{"formula": "W₄MoGe₃", "sg": "I4/mcm", "xc": "PET-MAD-S 1.6 (machine-learned potential)", "E_f [eV atom⁻¹]": 0.2}
{"formula": "CsSbCl₆ (caesium hexachloroantimonate)", "sg": "R3̄m", "xc": "r2SCAN meta-GGA", "volume [Å3/atom]": 33}
{"formula": "rhombohedral lanthanum oxide fluoride", "sg": "R3̄m", "xc": "r2SCAN+D3(BJ)", "volume [Å3/atom]": 16, "lab value": "volume = 15.96 Å³/atom (diffraction)"}
{"formula": "C₁₄H₁₄N₄O₆", "sg": "P1̄", "case": "at 2 GPa", "xc": "optB86b-vdW", "calculated direct gap Eg,dir [eV]": 2.009}
{"formula": "Li₇TaO₆", "sg": "R3", "case": "+1% biaxial strain in the (10-10) plane", "xc": "evGW0@r2SCAN", "calculated direct gap Eg,dir [eV]": 7.584}
{"formula": "C2N2S3", "sg": "Pnma", "xc": "rVV10", "compression modulus [GPa]": 14}
{"formula": "PbZrO₃ (lead(II) zirconate)", "sg": "R3̄c", "case": "+4.5% shear strain between [1-100] and [0001]", "xc": "HSE06 hybrid DFT", "photon energy at which the absorption coefficient reaches 10 μm⁻¹ [eV]": 4.593, "reflectance at 589 nm [%]": 16.16, "refractive index at a wavelength of 589 nm": 2.345, "extinction coefficient κ (λ = 589 nm)": 0.000, "refractive index at a wavelength of 193 nm": 2.921, "extinction coefficient κ (λ = 193 nm)": 1.534, "lab value": "unstrained PbZrO3 (Pbam): refractive index = 2.16 (at 589 nm, least principal value)"}
{"formula": "AgRuNi₂C", "sg": "P4/mmm", "xc": "DFT (PBEsol)", "compression modulus [GPa]": 235}